Calculations on a (311) slab of L12 Pt<sub>3</sub>Sn (4.8 Å slab) with r²SCAN+D3(BJ)-ATM+SOC yield a calculated band gap of 0.00 eV.
Calculations on Ga<sub>7</sub>AlP<sub>4</sub>As<sub>4</sub> in P3m1, No. 156 with GGA-PBEsol yield an elastic constant C13 of 33.38 GPa, an elastic constant C33 of 169.7 GPa, an elastic constant C44 of 37.20 GPa, a Poisson's ratio (Hill average) of 0.249 and a Vickers hardness (empirical estimate) of 6.974 GPa.
Calculations on the (10-11) surface of PtPd3Cu3 in R-3 (11.0 Å film) with r²SCAN+D3(BJ) yield a work function of 4.89 eV.
With SG4, we obtain for InGeTe<sub>3</sub> in P-31m, No. 162 (remark: doubtful) a mean electronic relative permittivity of 14.80 and a long-wavelength refractive index (mean over directions) of 3.847.
With r²SCAN, we obtain for a neutral Sc vacancy (12-fold site) in Sc<sub>4</sub>O in Pm-3m, No. 221 (35-atom supercell) a mean outward shift of the defect site's first shell of neighbours of -0.012 Å and a largest shift of a host atom of 0.164 Å.
With r²SCAN, we obtain for a (11-20) slab of Pb<sub>2</sub>SeTe in R3m, No. 160 (6.5 Å slab) an electron affinity of 3.56 eV.
With GGA-PBEsol, we obtain for Mo substituting for Cr in CrPd9Ag2 in P4/mmm (1 in 4) (remark: not the ground state; doubtful) a density of states within about 0.4 eV of the Fermi level of 1.080 states/eV per atom, a spin polarisation near the Fermi level of 16.31 %, a net spin moment of the cell of 9.077 μB and a largest spin moment on one atom of 2.814 μB.
Calculations on Pb at the Al position in LaYAgAl in P4mm, No. 99 (1 of 8 replaced) with PET-MAD-S 1.6 (machine-learned potential) yield a substitution energy of -0.30 eV.
Calculations on Rb4HClBr2 in P2/m with PET-OMat-S (machine-learned potential) yield a volume of 38.4 Å³ per atom.
Calculations on a neutral O vacancy in LuVNO in P4/mmm (32-atom cell, from the pure elements) with GGA-PBEsol yield a formation energy of 4.94 eV.
With HSEsol, we obtain for Al substituting for Pt in MgPtIn4 in I4/mcm (1 in 4) a density of states within about 0.4 eV of the Fermi level of 0.258 states/eV per atom.
With r²SCAN+D3(BJ)-ATM, we obtain for BaZn2Bi2 in I4/mmm a density of states within about 0.2 eV of the Fermi level of 0.251 states/eV per atom.
With PET-OMat-S+D3(BJ) (machine-learned potential), we obtain for P<sub>8</sub>Se<sub>11</sub>S in P1, No. 1 (remark: doubtful: it relaxed to a cell whose proportions differ from the given one's by over 8%) a shear modulus (Hill average) of 14.99 GPa, a Young's modulus (Hill average) of 35.48 GPa, a highest zone-centre vibration of the computed cell of 443.6 cm⁻¹, an energy of mixing from P2S3 and P2Se3 in the P21/c structure of -1.535 meV/atom and a Poisson's ratio (Hill average) of 0.183.
Calculations on a (110) slab of Fe<sub>2</sub>PtAu in P4/mmm, No. 123 (5.7 Å slab) with DFT-LDA (remark: doubtful: it includes the strain energy of another functional's geometry) yield a surface energy of 2.59 J/m².
With MACE-MPA-0 (machine-learned potential), we obtain for neutral In on the Ga site (site 2 of 4) in InGaP<sub>2</sub> in R3m, No. 160 (supercell size: 48 atoms, reference: pure elements) a formation energy of 0.30 eV.
Calculations on a LiAlSe2(0 1 0) slab in Pna2_1, no. 33 (16.5 Å film) with HSE yield a calculated band gap of 4.01 eV. Measurements on bulk LiAlSe2 (Pna21) find a band gap of 3.6 eV (powder, optical band gap).